DFT results

When Ni3Fe intermetallic (No. 187) is calculated with MACE-MPA-0 (machine-learned potential), the cell volume per atom is 11 Å³/atom. Measurements on Ni3Fe (Pm-3m) find a volume of 11.14 Å³/atom (diffraction).

We ran DFT-LDA on Ga2NAs (P3m1) and found that its cell volume per atom is 16 Å³/atom.